* SiGe [P63/mmc]: PBE+SOC enthalpy of formation 0.4 eV atom⁻¹
* wurtzite GaP [P63mc]: PET-OMat-S (machine-learned potential) enthalpy of formation -0.4 eV atom⁻¹; vs measured: GaP (F-43m): formation enthalpy = -100 kJ/mol (298 K, thermochemical tables)
* Cu$_{4}$S$_{2}$SeTe [P3m1]: AM05 (remark: doubtful: it includes the strain energy of another functional's geometry) enthalpy of formation -0.1 eV atom⁻¹
* AlBaGeH [P3m1]: GGA-PBEsol enthalpy of formation -0.6 eV atom⁻¹
* TaHf2NbSi4 [Pmmm]: GGA-PBEsol enthalpy of formation -0.4 eV atom⁻¹
* Li2NiH4 [I4/mmm]: GGA-PBE enthalpy of formation -0.3 eV atom⁻¹
* Mn$_{3}$O$_{6}$Sr [C2/m]: PBE+U enthalpy of formation -2.2 eV atom⁻¹
* C$_{2}$GePb [P$\bar{6}$m2]: rVV10 enthalpy of formation 1.6 eV atom⁻¹
* CdZn2Sn [F-43m]: RPBE enthalpy of formation 0.2 eV atom⁻¹
* SiC (carborundum) [C2/c]: LDA (remark: doubtful: the cells may differ in a second way, such as a distortion that only some of them made, so their differences needn't come from the stated change) enthalpy of formation 0.6 eV atom⁻¹; vs measured: SiC (phase not stated): formation enthalpy = -65.3 kJ/mol (298 K)
* CTe$_{2}$Zr$_{2}$ [I4/mmm]: PET-OMat-S (machine-learned potential) (remark: doubtful: it includes the strain energy of another functional's geometry) enthalpy of formation -0.6 eV atom⁻¹
* Ge$_{2}$S$_{3}$Se [P3m1]: PBE+D3(BJ) enthalpy of formation -0.3 eV atom⁻¹
* Se$_{4}$SnTa [P2/m]: r²SCAN (remark: doubtful: it includes the strain energy of another functional's geometry) enthalpy of formation -0.6 eV atom⁻¹
* As$_{3}$CHfTi$_{3}$ [R3m]: PET-MAD-S 1.6 (machine-learned potential) enthalpy of formation -0.9 eV atom⁻¹
* HfO$_{8}$Ti$_{2}$V [Pmm2]: r²SCAN enthalpy of formation -3.1 eV atom⁻¹
* Ag$_{2}$CrGeO$_{5}$ [P4/nmm]: PBE+U enthalpy of formation -1.4 eV atom⁻¹
* MgZnS2 [P4/mmm]: r²SCAN enthalpy of formation -1.2 eV atom⁻¹
* AlCdGaSe$_{4}$ [I$\bar{4}$]: PBEsol+D3 enthalpy of formation -0.7 eV atom⁻¹
* NbO$_{5}$Ta [Pmn2$_{1}$]: GGA-PBEsol enthalpy of formation -2.8 eV atom⁻¹
* GeSn3C4 [R3m]: SCAN (remark: doubtful: it includes the strain energy of another functional's geometry) enthalpy of formation 1.1 eV atom⁻¹
* Mo$_{2}$S$_{3}$Te [P3m1]: PBE+D3(BJ) enthalpy of formation -0.8 eV atom⁻¹
* Fe$_{4}$Ni$_{5}$PrSn$_{2}$ [P4/mbm]: GGA-PBE enthalpy of formation -0.1 eV atom⁻¹
* Hf$_{3}$N$_{4}$Ti [Pm$\bar{3}$m]: revPBE enthalpy of formation -1.6 eV atom⁻¹
* Ba$_{2}$CaO$_{9}$Sn$_{3}$ [Amm2]: GGA-PBE enthalpy of formation -2.1 eV atom⁻¹
* HfMoS$_{8}$V$_{2}$ [Cmmm]: SCAN (remark: doubtful: it includes the strain energy of another functional's geometry) enthalpy of formation -1.0 eV atom⁻¹
* Al$_{5}$P$_{4}$Sb [I$\bar{4}$]: GGA-PBE (remark: doubtful: it includes the strain energy of another functional's geometry) enthalpy of formation -0.5 eV atom⁻¹
* Al$_{4}$S$_{3}$Se [P3m1]: PET-OMAD-S+D3(BJ) (machine-learned potential) enthalpy of formation -0.8 eV atom⁻¹
* SeTe$_{3}$Zn$_{4}$ [R3m]: GGA-PBEsol enthalpy of formation -0.4 eV atom⁻¹
* In$_{3}$Pd [I4/mmm]: SevenNet-l3i5 (machine-learned potential) enthalpy of formation -0.1 eV atom⁻¹
* CoCuNi$_{2}$ [P$\bar{6}$m2]: PET-OMat-S (machine-learned potential) enthalpy of formation 0.0 eV atom⁻¹
* HgO$_{6}$Pt$_{3}$ [Cmmm]: rSCAN enthalpy of formation -0.7 eV atom⁻¹
* GaInTe$_{2}$ [R3m]: PBE+D3(BJ) enthalpy of formation -0.3 eV atom⁻¹